Computed values

| Compound | Symmetry | System | measured | Theory | Remark | Result |
|---|---|---|---|---|---|---|
| MgCu2-type BaPd2 | - | substitutional gold on the palladium site (Au_{Pd}), 1 in 16 | - | RPBE | doubtful | density of states within about 0.4 eV of the Fermi level 0.342 states/eV per atom |
| InAlAsSb(11-20) surface | R3m | 4.3 Å film | - | GGA-PBEsol | - | electron affinity 3.71 eV |
| δ-GaSe | P63mc | sheet, 1 layer | GaSe (P63mc): band gap 2.3 eV (film, 3 layers, 77 K, scanning tunnelling spectroscopy) | PBE+D4 | - | computed band gap 2.12 eV |
| Ti4Pt4Ge3Si | Amm2 | neutral Ge vacancy (site 2 of 2), 24-atom cell | - | GGA-PBEsol | - | mean outward shift of the defect site's first shell of neighbours 0.030 Å; largest shift of a host atom 0.043 Å |
| rock-salt GeC | - | substitutional boron on the carbon site (B_{C}), 1 in 16 | - | LAK | doubtful: it includes the strain energy of another functional's geometry | substitution energy -0.06 eV |
| Mg5S4Se(11-20) surface | R3m | 6.0 Å film | - | PBE+D3 | doubtful: it includes the strain energy of another functional's geometry | surface energy 0.79 J/m² |
| alpha-Sn | Fd-3m | (001) surface, 9.8 Å film, hydrogen-capped | - | GGA-PBE | - | electron affinity 4.17 eV |
| BiSb(010) surface | P21/m | 8.9 Å film | - | PET-OMat-S (machine-learned potential) | - | surface energy 0.33 J/m² |
| IrPtSi2 | P21/m | (010) surface, 5.3 Å film | - | PW91 | - | work function 4.70 eV |
| Ni2AgSn | Fm-3m | (110) surface, 8.6 Å film | - | GGA-PBEsol | - | mean distance to the nearest neighbour 2.591 Å; distance between the film's outermost nuclei 6.979 Å; shortest distance between two atoms 2.558 Å |
| TaW2CN2 | Cm | - | - | SevenNet-l3i5 (machine-learned potential) | - | bulk modulus 362 GPa |
| KLiTe | P4/nmm | neutral interstitial oxygen (O_{i}), under -1% of biaxial strain in the (001) plane, 24-atom cell | - | GGA-PBE | - | largest shift of a host atom 0.372 Å |
| TlGaSeTe | R3m | two-dimensional structure, 1 layer | - | DFT-LDA | - | work function 4.84 eV |
| GeBiSb3Te7 | P3m1 | neutral tellurium-site vacancy (V_{Te}) (site 3 of 7), 36-atom cell | - | rev-vdW-DF2 | - | computed gap between filled and empty levels 0.163 eV |
| SnPtSe4 | C2/m | two-dimensional structure, 2 layers | - | optB88-vdW | - | computed band gap 0.53 eV |
| MoPt2 | - | (001) film, about 12 Å thick, with Ag for the outermost Pt | - | r²SCAN+rVV10 | - | work function 4.69 eV |
| Li2TaSbO6 | R3 | neutral Sb vacancy, 40-atom cell | - | r²SCAN | - | net spin moment of the cell 5 μB; largest spin moment on one atom 0.865 μB |
| GeSiO4 | P21/c | (001) surface, 9.4 Å film | - | PBEsol+D3 | - | ionization potential 7.07 eV |
| Li2ZrMoO6 | R3 | neutral Mo-on-Zr antisite, 40-atom cell | - | RPBE+U | - | net spin moment of the cell 2 μB; largest spin moment on one atom 0.957 μB |
| Ba2ZrTiO6 | P4/mmm | - | Ba2ZrTiO6 (alloy, Pm-3m): band gap 3.3 eV (diffuse reflectance) | r²SCAN | - | computed band gap 2.64 eV |
| NaCl-type TlI(001) surface | - | 3.6 Å film | TlI (Cmcm): electron affinity 3 eV (p-type) | revPBE | - | electron affinity 2.49 eV |
| Sn2S3Se | P3m1 | P substituting for S (site 3 of 3), 1 in 12 | - | DFT-LDA | doubtful | net spin moment of the cell 0.446 μB; largest spin moment on one atom 0.038 μB |
| WGe2SiO8 | Cmm2 | - | - | GGA-PBEsol | - | lattice constant a 6.195 Å; lattice constant b 6.271 Å; lattice constant c 5.980 Å |
| AlSe | C2/m | two-dimensional structure, 4 layers | - | HSE06@PBE | - | ionization potential 5.28 eV |